DFT results

tetragonal ZnCdMg₂Se₄ [I4̄2m]; DFT-PBEsol (remark: doubtful); lattice thermal conductivity κ_L along c at 300 K: 5.671 W/m·K
rhombohedral Cu₂ScNaCl₆ [R3̄]; DFT-PBEsol (remark: doubtful); electron effective mass: 2.78 m₀
anti-ThCr2Si2-type BiEr₂O₂ [I4/mmm]; PBEsol+SOC; calculated band gap: 0.00 eV
cubic CoFe₂Si [F4̄3m], on the lattice of Fe2CoGe; DFT-r2SCAN; lowest zone-centre optic mode frequency (negative when imaginary): 233.3 cm⁻¹
Mg3Hf4Zr2 [P-1]; DFT-PBEsol; DOS within ~0.2 eV of E_F: 0.596 states/eV per atom
tetragonal HgMgS₂ [P4̄m2], -2% uniaxial strain along [100]; DFT-PBEsol; volume per atom: 23.8 Å3/atom
tetragonal GaAg₂SrSi [I4mm]; DFT-HSE06; calculated band gap: 0.00 eV
beta-tungsten disilicide, +1% uniaxial strain along [1-100]; DFT (LDA); strain energy: 1.563 meV per atom; σ_uniaxial (tensile > 0): 3.857 GPa
Hf2PtS6 [P-3m1]; TASK; calculated lowest direct band-gap energy E_dir: 2.057 eV
AuBiF4 [I41/amd]; DFT-r2SCAN; formation enthalpy: -1.78 eV atom⁻¹
tetragonal BiCu₂LaO₂Se₂ [P4mm], +1% biaxial strain in the (100) plane; DFT-r2SCAN; volume per atom: 18.0 Å3/atom
tetragonal mercurous fluoride [I4/mmm]; DFT-HSE06; calculated lowest direct band-gap energy E_dir: 3.635 eV
orthorhombic SnCdCu₂S₂Se₂ [Fmm2]; PET-MAD-S 1.6 (machine-learned potential); incompressibility: 63 GPa
TiNbGe [Pmmn], on the lattice of TiMoGe; DFT-HSE06; DOS within ~0.2 eV of E_F: 0.465 states/eV per atom
orthorhombic Pb₅InFe₆ [Imm2]; PBEsol+DMFT; largest paramagnetic-state d-shell local moment at long times: 2.044 Bohr magnetons; largest instantaneous d-electron local moment: 2.453 Bohr magnetons
tetragonal In₅RhLa [P4/mmm]; DFT-r2SCAN; density: 8.008 g cm⁻³; mean nearest-neighbor separation: 2.931 Å; lattice parameter along the a axis: 4.707 Å; c: 7.637 Å; mean bond length between the Rh site and its 8 nearest neighbours: 2.772 Å [experimental value: a = 4.673, c = 7.59 Å (single crystal, single-crystal X-ray diffraction)]